Simulation summary

NiPdAgSn in P4/mmm, 2/2 superlattice; PBEsol; volume 15.2 Å³/atom
HfZrCN in C2/m, 1/1 superlattice; PBEsol; volume 12.1 Å³/atom
SnBiSbTe4, isolated sheet; HSE06@PBE; calculated smallest direct gap 1.074 eV
sodium lanthanum titanate (NaLaTi2O6) in P4/mmm; LDA (remark: doubtful); hole mass (harmonic mean over directions) 1.182 m_e
SiO2 in Fd-3m; rigid-ion Morse (force field); volume 17.0 Å³/atom; vs experiment: volume 15.04 Å³/atom (diffraction)
bismuth telluride (Bi2Te3), isolated sheet, bilayer, parallel stacking, Te above subsurface Te; HSE06@PBE; electron affinity 4.22 eV
In2AlAs2Sb in Imm2; PBE; volume 29.7 Å³/atom
FeBr2, sheet, two layers, parallel, Br over Br; LDA; net moment 1.33 μB/atom
Pd2CoNiGe2Si2 in Pm, 2/2 superlattice; PBEsol; density 8.019 g/cm³; mean distance to the nearest neighbour 2.357 Å; lattice constant a 5.453 Å; lattice constant b 3.372 Å; lattice constant c 11.98 Å; β of the conventional cell 90.33 °
Cu2OSe in C2; LDA (VWN); calculated band gap 0.00 eV
ordered In0.5Ga0.5S0.5Se0.5, isolated sheet, 180°-twisted bilayer, Se-on-Ga stacking; PBE+D3(BJ); lattice constant a 3.800 Å; mean distance to the nearest neighbour 2.513 Å; height between the outermost atoms 13.16 Å; spacing of the two layers' centres 8.112 Å
wurtzite MgSe in P63mc; BLYP+D3; hole mass (harmonic mean over directions) 0.585 m_e